First-principles data

Cr3OsO8 (space group Cmmm) by r2SCAN → volume 9.9 Å³/atom
BaMn2As2O (space group P4/mmm) by r2SCAN → volume 19.0 Å³/atom
PbHgF₄ (space group P4/mmm) by r2SCAN+rVV10 → volume 15.4 Å³/atom
LiMgAlH₆ (space group P4̄2₁m) by r2SCAN → volume 9.0 Å³/atom
NaLiPbO₃ (space group C2/c) by r2SCAN → volume 11.9 Å³/atom
(C₅H₁₀PN)(CH₂PN) (space group P1) by r2SCAN+D4 → volume 10.8 Å³/atom
Cs₂NaTlF₆ (space group Fm3̄m) by HSE06 → volume 18.7 Å³/atom
Cr₂MnSb₃ (space group P6₃/mcm) by r2SCAN → volume 21.4 Å³/atom
MoN (molybdenum mononitride) (space group Pnma) by PBEsol → volume 9.9 Å³/atom; vs measured: MoN (P63mc): volume = 10.01 Å³/atom (diffraction)
CsCdBr₃ (cesium cadmium tribromide) (space group Pm3̄m) by PBE → volume 35.4 Å³/atom; vs measured: volume = 30.28 Å³/atom (diffraction)
HfHg₃ (space group Pm3̄m) by r2SCAN → volume 21.1 Å³/atom
Na3VSe4 (space group I-43m) by r2SCAN+rVV10 → volume 24.1 Å³/atom